Computed values

When Mg₄Sn₃Se₅Te₂ in R3m, rhombohedral is calculated with SevenNet-l3i5 (machine-learned potential), the volume is 25.4 A^3/atom.
We ran MEAM (force field) on Fe₃Ni₅ in R-3m, rhombohedral and found that its volume is 11.3 A^3/atom.
When PbTe in I4/mmm, tetragonal is calculated with rVV10, the volume is 37.3 A^3/atom. When PbTe (Fm-3m) is measured, the volume is 33.61 Å³/atom (298 K, diffraction).
When KScTi₂O₆ in P4/mmm, tetragonal (P = 6 GPa) is calculated with r²SCAN, the volume is 11.0 A^3/atom.
We ran r²SCAN on Hf₂RuAl₃ in P6₃/mmc, hexagonal (uniaxially strained by +2.4% along [11-20]) and found that its volume is 16.9 A^3/atom.
We ran MACE-MPA-0+D3(BJ) (machine-learned potential) on Cd₂Hg₃ZnS₆ in Cm, monoclinic (P = 2 GPa) and found that its volume is 23.8 A^3/atom.
We ran r2SCAN+rVV10 on MgMnCoPt in F-43m, cubic and found that its volume is 14.0 A^3/atom.
We ran PBEsol on SmAsSe in P4/nmm, tetragonal and found that its volume is 22.4 A^3/atom.